RuPd2Ni3Si3 (Amm2) by revPBE -> DOS within ~0.2 eV of EF 0.510 states/eV per atom
Mg₂ZnO₃ (P6₃/mmc) by SevenNet-l3i5 (machine-learned potential) -> E_form -2.23 eV/atom
AgPb2Sn2 (Ccc2) by r2SCAN meta-GGA -> E_form 0.10 eV/atom
B1 InN by optB88-vdW -> DOS within ~0.2 eV of EF 0.020 states/eV per atom, Voigt–Reuss–Hill shear modulus 96.17 GPa, polycrystalline Young's modulus (Hill) 240.8 GPa, elastic tensor component C11 258.2 GPa, elastic tensor component C12 113.4 GPa, elastic tensor component C44 116.3 GPa
RbAuSe (Cmcm) by DFT (PBEsol) -> unit-cell parameter a 6.762 Å, b-axis length 8.361 Å, lattice parameter c 6.788 Å, theoretical density 6.255 g/cm³, mean nearest-neighbour (NN) spacing 2.760 Å, shortest Se nearest-neighbour distance 2.423 Å [lab value: a = 6.782, b = 8.332, c = 6.744 Å (diffraction, on the paper's own axes)]
MgGeN₂ (R-3m) by DFT (PBE) -> volume 14.3 A^3/atom
Cu₃Br₂I (I4/mmm) by GFN1-xTB (tight binding) -> elastic tensor component C33 119.9 GPa, elastic tensor component C44 21.25 GPa
Bi (P4/nmm), under an applied pressure of 1 GPa by SCAN (remark: doubtful) -> volume 33.4 A^3/atom [lab value: Bi (R-3m) at ambient pressure: volume 35.39 Å³/atom (diffraction)]
CuAu-I ordered Ga₀.₅In₀.₅As (P-4m2), under biaxial strain of +1% in the (001) plane by PET-OMat-S (machine-learned potential) (remark: without LO-TO splitting) -> highest Γ-point phonon frequency 224 cm-1
ordered Hg₀.₅Zn₀.₅S (P3m1), under biaxial strain of +1% in the (10-10) plane by PBE+D3(BJ) -> volume 23.0 A^3/atom
Li₂CoRhO₄ (C2/m) by DFT (PBE) -> volume 8.9 A^3/atom
Nb₂CoAlS₂ (Pm), -0.5% axial strain in the [100] direction by DFT-LDA -> DOS within ~0.2 eV of EF 0.386 states/eV per atom
HfWC₂ (Imma) by DFT (PBE) -> E_form -0.46 eV/atom
Ga2AlP2As (P3m1), +2% uniaxial strain along [1-100] by DFT (PBE) -> strain-induced change in total energy 3.106 meV per atom, σ_uniaxial (tensile > 0) 2.313 GPa
SnGeBi4Se8, sheet, +2.4% biaxial strain in its plane by r2SCAN meta-GGA -> mean nearest-neighbour (NN) spacing 2.842 Å, distance between the outermost atomic planes 10.60 Å, shortest Bi nearest-neighbour distance 2.858 Å, longest Bi bond length in the first coordination shell 3.112 Å
ZrCo₆Ge₃Si₃ (P-6m2), under an applied pressure of 6 GPa by optB88-vdW -> DOS within ~0.4 eV of EF 0.633 states/eV per atom
ZrGeO4 (I-4m2) by DFT (PBEsol) -> E_form -2.49 eV/atom
NaLaHf₂O₆ (P4/mmm) by r2SCAN meta-GGA -> calculated smallest valence-to-conduction band gap at the same k-point 4.368 eV
SiGe2N4 (I-42d), -1.5% biaxial strain in the (001) plane by PET-OMat-S (machine-learned potential) -> strain-induced change in total energy 4.502 meV per atom, average in-plane stress (tensile positive) -4.309 GPa
HfTi₅C₃N₃ (Cm), under biaxial strain of +1.2% in the (100) plane by vdW-DF-cx -> DOS within ~0.4 eV of EF 0.313 states/eV per atom
Cu₂TaNbO₆ (R3), under an applied pressure of 6 GPa by DFT (PBEsol) -> electron band mass 0.55 m_e
dyscrasite (Ag₃Sb) (Pmm2), under biaxial strain of +1.5% in the (001) plane by r2SCAN meta-GGA -> calculated Eg 0.00 eV [lab value: unstrained Ag3Sb (phase not stated): band gap 0 eV (metallic, no gap)]
Au₂BiAsO₈ (C2), [100] axis strained by +3%, remaining dimensions unchanged by HSE06@PBE -> calculated smallest valence-to-conduction band gap at the same k-point 2.496 eV
AuCu₃Sn₄ (P2/m) by LAK -> DOS within ~0.2 eV of EF 0.286 states/eV per atom